1. La2Ti2O7 (space group C2/m): GGA-PBEsol volume per atom 16.2 Å³ per atom [lab value: La2Ti2O7 (P21): volume 12.65 Å³/atom (diffraction)]
2. Mo3VS6Se2 (space group P-6m2): HSE12s calculated widest band gap in the vicinity of the Fermi level 0.968 eV, calculated energy of the lowest unoccupied state relative to the highest occupied state 0.968 eV, highest spin magnetic moment among all atomic sites 1.350 Bohr magnetons
3. SrPtCuAl5 (space group Imm2), neutral native aluminum interstitial (Al_i), simulation box of 32 atoms: r²SCAN maximum atomic displacement in the host lattice 2.143 Å
4. Cd2Hg3STe4 (space group Cm), neutral Cd-on-Hg antisite (site 2 of 3), 30-atom cell, from the pure elements: DFT-LDA (remark: doubtful: it includes the strain energy of another functional's geometry) ΔEf -0.36 eV
5. Mo5Si3 (space group C2/c), Hf substituting for Mo (15-fold site), 1 in 20: GGA-PBEsol energy of substitution -0.63 eV
6. V8N (space group P4_2/mnm): GAM volume per atom 12.6 Å³ per atom
7. (100)-oriented TiIrAl2 surface (space group I-4m2), 11.7-Å-thick slab: GGA-PBEsol surface energy σ 2.01 J/m²
8. Mg5ZnS5Se (space group R3): MACE-MPA-0 (machine-learned potential) formation energy per atom -1.29 eV atom⁻¹
9. ordered AlP0.125As0.875 (space group R3), neutral arsenic on the aluminum site (As_Al) (site 4 of 4), relative to the pure elements, supercell of 64 atoms: r²SCAN ΔEf 1.83 eV
10. La2AgSi (space group P21/m): PET-MAD-S 1.6 (machine-learned potential) compression modulus 58 GPa
11. Ba4N2FBr (space group R-3m), sulfur atom occupying a nitrogen lattice site (S_N), substitution level 1/8: HSE calculated widest band gap in the vicinity of the Fermi level 1.616 eV, calculated energy of the lowest unoccupied state relative to the highest occupied state 0.000 eV
12. Ba3InSb2O9 (space group P-3m1), Cs substituting for Ba (site 1 of 2), 11.1% Cs: r²SCAN density of states N(E) averaged over approximately EF ± 0.4 eV 0.041 states/eV per atom
13. Ni4AgAl5 (space group P4/mmm): MACE-MPA-0 (machine-learned potential) formation energy per atom -0.53 eV atom⁻¹
14. W3CrB4 (space group P1), selenium atom occupying a boron lattice site (Se_B) (site 4 of 4), substitution level 1/16: DFT-LDA (remark: doubtful: it includes the strain energy of another functional's geometry) energy of substitution 5.41 eV
15. SrAg4Ge2 (space group P2/m), neutral interstitial oxygen (O_i), simulation box of 28 atoms: HSE density of states N(E) averaged over approximately EF ± 0.4 eV 0.285 states/eV per atom
16. CaMg5P4 (space group P-3m1), neutral phosphorus vacancy (V_P) (next to 7 Mg), relative to the pure elements, supercell of 40 atoms: HSE (remark: doubtful: it includes the strain energy of another functional's geometry) ΔEf 3.49 eV